Hf<sub>3</sub>TaC<sub>4</sub> (space group P4/mmm) was studied in DFT-HSE06, where its average volume per atom equals 12.1 Å³ per atom.

Within PET-OMat-S (machine-learned potential), V<sub>6</sub>RhNi (space group Pm-3) is found to have a longitudinal sound speed in the polycrystalline material of 6.550 km/s, a polycrystalline transverse sound velocity of 3.502 km/s and a Debye temperature Θ<sub>D</sub> from the average sound velocity of 492.8 K.

CdHg<sub>3</sub>S<sub>3</sub>Te (space group Pmn2<sub>1</sub>) was studied in DFT-PBEsol, where its bulk elastic modulus equals 54 GPa.

Within DFT-HSE06, Mg<sub>3</sub>Zn<sub>2</sub>O<sub>5</sub> (space group R-3m) is found to have a theoretical direct gap E<sub>g</sub>,dir of 4.731 eV.

LiCuSe (space group F-43m) (in the LiCuS lattice) was studied in DFT-HSE06, where its avg. NN distance r<sub>NN</sub> equals 2.407 angstrom and its ⟨d<sub>NN</sub>⟩ (Se site, 8-fold coordination) equals 2.407 angstrom.

ordered Sr$_{0.5}$Ca$_{0.5}$C$_{2}$N$_{2}$S$_{2}$ (space group C2) was studied in DFT-PBEsol (remark: doubtful), where its hole effective mass (harmonic mean over directions) equals 1.374 mₑ.

Within rVV10, CsKLi<sub>2</sub>O<sub>2</sub> (space group Cm) (in the CsKIn<sub>2</sub>O<sub>2</sub> lattice) is found to have a theoretical VBM–CBM gap of 0.87 eV.

Ba2Cd2O2SeTe (space group P3m1) was studied in DFT-PBEsol, where its elastic stiffness coefficient c<sub>13</sub> equals 30.70 GPa, its elastic stiffness coefficient c<sub>33</sub> equals 56.32 GPa, its elastic stiffness coefficient c<sub>44</sub> equals 21.12 GPa, its isotropic Poisson ratio (VRH) equals 0.314, its longitudinal sound speed in the polycrystalline material equals 3.532 km/s and its polycrystalline transverse sound velocity equals 1.841 km/s.

Rb<sub>3</sub>TeF (space group Pm-3m) (+1% (001) biaxial strain) was studied in DD-r²SCANH+SOC, where its theoretical direct gap E<sub>g</sub>,dir equals 3.868 eV.

Within DFT-PBEsol, SiSe2 (space group I-42d) (+1.2% biaxial strain in the (001) plane) (remark: without LO-TO splitting) is found to have a maximum zone-center phonon frequency (no LO-TO splitting) of 443 cm^-1. As measured, unstrained SiSe2 (bulk chain structure of edge-sharing tetrahedra, Ibam) has a highest zone-centre phonon of 515 cm⁻¹ (Raman).

AlBP<sub>2</sub> (space group P3m1) (under uniaxial strain of -1% in the [11-20] direction) was studied in PET-MAD-S 1.6 (machine-learned potential), where its average volume per atom equals 15.8 Å³ per atom.

Within SevenNet-0 (machine-learned potential), YZrBi (space group P4/nmm) is found to have a formation energy from the elements of -0.55 eV per atom.

Within DFT-PBEsol, Nb<sub>6</sub>Mo (space group C2/m) is found to have a density of states N(E) averaged over approximately E<sub>F</sub> ± 0.2 eV of 1.204 states/eV per atom, a G<sub>VRH</sub> of 34.03 GPa, an aggregate Young's modulus Y (VRH) of 96.43 GPa, an isotropic Poisson ratio (VRH) of 0.417, a longitudinal sound speed in the polycrystalline material of 5.136 km/s and a polycrystalline transverse sound velocity of 1.940 km/s.

Ti<sub>2</sub>Ru (space group I4/mmm) was studied in r²SCAN+rVV10, where its density of states N(E) averaged over approximately E<sub>F</sub> ± 0.2 eV equals 0.972 states/eV per atom, its average electron speed at the Fermi level equals 3.153 10⁵ m/s and its energy relative to the P4/mmm phase equals -9.35 meV/atom.

Within MACE-MPA-0 (machine-learned potential), Ba3Sc4O9 (space group R-3) (remark: without LO-TO splitting) is found to have a maximum zone-center phonon frequency (no LO-TO splitting) of 686 cm^-1.

Al<sub>3</sub>GaSb<sub>2</sub>Bi<sub>2</sub> (space group Fmm2) was studied in DFT-r2SCAN, where its density equals 5.490 g/cm^3, its avg. NN distance r<sub>NN</sub> equals 2.697 angstrom, its lattice parameter a equals 8.852 angstrom, its b lattice parameter equals 8.853 angstrom, its c equals 12.54 angstrom and its Ga–neighbour distance averaged over the 4 closest atoms equals 2.706 angstrom.

Hf3MoSi2 (space group Cmmm) was studied in PET-OMAD-S (machine-learned potential), where its lowest q = 0 optical phonon frequency ν<sub>opt</sub> (minus sign if imaginary) equals 100.6 cm^-1.

Within optB88-vdW, TiAgAl<sub>6</sub> (space group P4/mmm) is found to have a density of states N(E) averaged over approximately E<sub>F</sub> ± 0.2 eV of 0.582 states/eV per atom.

YHfPt<sub>4</sub>Si<sub>2</sub> (space group P-6m2) was studied in DFT-PBEsol, where its bulk elastic modulus equals 183 GPa.

Sr4O2SBr2 (space group C2/m) was studied in DFT-PBEsol (remark: without LO-TO splitting), where its maximum zone-center phonon frequency (no LO-TO splitting) equals 483 cm^-1.

Within DFT-PBEsol, NaScS<sub>2</sub> (space group R-3m) is found to have a lowest q = 0 optical phonon frequency ν<sub>opt</sub> (minus sign if imaginary) of 144.9 cm^-1, a mean κ<sub>lat</sub> (T = 300 K) of 6.328 W m⁻¹ K⁻¹, a lattice thermal conductivity perpendicular to the c axis at room temperature of 7.872 W m⁻¹ K⁻¹, a lattice thermal conductivity κ<sub>L</sub> along c at room temperature of 3.238 W m⁻¹ K⁻¹ and an average lattice thermal conductivity of the isotopically pure crystal at room temperature of 6.357 W m⁻¹ K⁻¹.

Within WC, VTa (space group Cmmm) is found to have an average volume per atom of 15.5 Å³ per atom.

Within DFT-r2SCAN, In<sub>2</sub>Al<sub>2</sub>PSb<sub>3</sub> (space group R3m) (-1% (0001) biaxial strain) is found to have an average volume per atom of 29.4 Å³ per atom.

Cu<sub>2</sub>GaAlSe<sub>4</sub> (space group I-4) was studied in ωB97X, where its theoretical VBM–CBM gap equals 6.12 eV. In experiments on CuAl0.5Ga0.5Se2 (alloy), the band gap is 2.21 eV (single crystal, 10 K, from A exciton series, wavelength-modulated reflectivity).